When PtGe [#198] is calculated with PET-MAD-S 1.6 (machine-learned potential), the energy of formation is -0.26 eV per atom. Experiment gives PtGe (Pnma) a formation enthalpy of -91 kJ/mol (by direct synthesis calorimetry).
When SnAg [#156] is calculated with DFT (LDA), the energy of formation is 0.15 eV per atom.
When La3YTi4O12 [Im-3m] is calculated with DFT-PBEsol, the energy of formation is -3.26 eV per atom.
When monoclinic InSe [C2/m] is calculated with DFT-PBE (remark: doubtful: it includes the strain energy of another functional's geometry), the energy of formation is -0.47 eV per atom. Experiment gives InSe (phase not stated) a formation enthalpy of -28 kcal/mol, or -0.607 eV/atom (298 K).
When In$_{2}$Ga$_{4}$N$_{3}$Sb$_{3}$ [#8] is calculated with PET-MAD-S 1.6 (machine-learned potential), the energy of formation is 0.02 eV per atom.
When Ag2PbTe3 [Cc] is calculated with MACE-MPA-0 (machine-learned potential), the energy of formation is -0.10 eV per atom.
When ZrHfSr$_{3}$O$_{7}$ [#107] is calculated with DFT-PBEsol, the energy of formation is -3.33 eV per atom.
When InSc$_{6}$N$_{7}$ [#166] is calculated with DFT-PBE (remark: doubtful: it includes the strain energy of another functional's geometry), the energy of formation is -1.80 eV per atom.
We ran SCAN on Sn$_{7}$Si$_{5}$ [#156] (remark: doubtful: it includes the strain energy of another functional's geometry) and found that its energy of formation is 0.24 eV per atom.
We ran DFT-PBE on GeSc2Te4 [I-4m2] and found that its energy of formation is -0.81 eV per atom.
When rock-salt ZrN is calculated with DFT-PBEsol (remark: doubtful), the energy of formation is -1.96 eV per atom. Experiment gives it a formation enthalpy of -1.89 eV/atom (298 K).
When NiVSi [#216] is calculated with DFT-PBE, the energy of formation is -0.33 eV per atom.
When HgKCl$_{3}$ [#221] is calculated with PET-OMAD-S (machine-learned potential), the energy of formation is -1.15 eV per atom. Measurements on HgKCl3 (phase not stated) find a formation enthalpy of -671.1 kJ/mol.
We ran DFT-PBEsol on IrScSi$_{3}$ [#107] (remark: doubtful: it includes the strain energy of another functional's geometry) and found that its energy of formation is -0.68 eV per atom.
When SnInAgO$_{4}$ [#26] is calculated with DFT-r2SCAN, the energy of formation is -1.43 eV per atom.
We ran DFT-PBE on CdZnS2 [Pm] (remark: doubtful: it includes the strain energy of another functional's geometry) and found that its energy of formation is -0.71 eV per atom.
When VNbSe$_{4}$ [#65] is calculated with DFT-PBE (remark: not the ground state), the energy of formation is -0.60 eV per atom.
We ran DFT-PBE on Li2SnPbI6 [P4/m] and found that its energy of formation is -0.73 eV per atom.
When NiPt$_{3}$Ti$_{4}$Si$_{8}$ [#6] is calculated with DFT-PBEsol (remark: doubtful: it includes the strain energy of another functional's geometry), the energy of formation is -0.55 eV per atom.
We ran DFT (LDA) on PbCdSeTe [#160] (remark: doubtful: it includes the strain energy of another functional's geometry) and found that its energy of formation is -0.26 eV per atom.
We ran vdW-DF on β-Si$_{3}$N$_{4}$ (starting from the P63/m structure) and found that its energy of formation is -1.15 eV per atom. In the lab, it shows a formation enthalpy of -828 kJ/mol (powder, 298.15 K, fluorine combustion calorimetry).
We ran DFT-PBEsol on Ti$_{2}$AgLaO$_{6}$ [#123] (remark: doubtful: it includes the strain energy of another functional's geometry) and found that its energy of formation is -2.77 eV per atom.
We ran DFT-PBE on GeSi4C5 [I-4m2] and found that its energy of formation is -0.13 eV per atom.
We ran vdW-DF-C09 on MgTa$_{3}$ [#223] and found that its energy of formation is 0.37 eV per atom.